First-principles data

| Compound | Symmetry | Case | Method | Remark | Highest Γ-point phonon frequency [cm^-1] | measured |
|---|---|---|---|---|---|---|
| SnGe₂SiS₈ | P4̄, no. 81 | - | r2SCAN+D3(BJ)-ATM | without LO-TO splitting | 535 | - |
| Ba₂IrZnO₆ | Fm3̄m, no. 225 | +1% equibiaxial strain in (001) | PET-OMat-S (machine-learned potential) | not the ground state; without LO-TO splitting | 697 | - |
| V₂NP | P6₃/mmc, no. 194 | - | HSE06 | without LO-TO splitting | 591 | - |
| IrN2 | P21/c | +2.4% uniaxial strain along [010], other dimensions held | PBEsol | without LO-TO splitting | 862 | - |
| chalcostibite copper antimony disulphide | - | - | PBEsol | without LO-TO splitting | 343 | CuSbS2 (orthorhombic chalcostibite, Pnma): highest zone-centre phonon = 332 cm⁻¹ (film, Raman spectroscopy) |
| SnNb2O6 | C2/c | -4.5% biaxial strain in the (001) plane, other dimensions held | PBEsol | without LO-TO splitting | 925 | - |
| GaAlPSb | P4̄m2, no. 115 | at 3 GPa | r²SCAN | without LO-TO splitting | 420 | - |
| Ti₄RhPd | P4/mmm, no. 123 | - | PET-OMat-S (machine-learned potential) | without LO-TO splitting | 323 | - |
| Y2Au2In | Cmmm | - | PBEsol | without LO-TO splitting | 158 | - |
| InAlPSb | R3m, no. 160 | - | r²SCAN | without LO-TO splitting | 335 | - |
| LaBiO₄ | C2/c, no. 15 | - | r²SCAN | without LO-TO splitting | 625 | - |
| LiNbO3-type zinc tin trioxide | R3c, no. 161 | ε_[11̄00] = +1.5%, uniaxial | r²SCAN | without LO-TO splitting | 695 | - |
| GaAl₂BN₄ | Pm, no. 6 | - | PBEsol | without LO-TO splitting | 888 | - |
| A15 V₃Ir | - | +1.2% equibiaxial strain in (111) | PBEsol | without LO-TO splitting | 326 | - |
| Al₇As₅Sb₂ | I4̄m2, no. 119 | - | r²SCAN | without LO-TO splitting | 378 | - |
| Hf₂SSe₂Te | P3m1, no. 156 | - | rev-vdW-DF2 | without LO-TO splitting | 286 | - |
| TiIrRhSn | I-4m2 | - | r²SCAN | doubtful: differences from other cells or methods may come from unequal k-meshes, smearings or other settings; without LO-TO splitting | 258 | - |
| InAlCl6 | C2 | +0.5% biaxial strain in the (001) plane | PET-MAD-S 1.6+D3(BJ) (machine-learned potential) | without LO-TO splitting | 372 | - |
| Sn₂GeSe₃ | P3m1, no. 156 | -1.6% equibiaxial strain in (112̄0) | PBEsol | without LO-TO splitting | 174 | - |
| TiHg | Pmma | on the lattice of TiAu | PBEsol | without LO-TO splitting | 269 | - |
| scheelite scandium orthovanadate | - | - | HSE06 | without LO-TO splitting | 868 | highest zone-centre phonon = 826.1 cm⁻¹ (powder, Raman) |
| InAlGa₂TeSe₃ | Cm, no. 8 | +1.6% equibiaxial strain in (100) | r2SCAN+D3(BJ) | without LO-TO splitting | 371 | - |
| RuSn₂ | I4/mcm, no. 140 | - | r²SCAN | without LO-TO splitting | 229 | - |
| ZrPt₇ | Fm3̄m, no. 225 | - | PBEsol | without LO-TO splitting | 190 | - |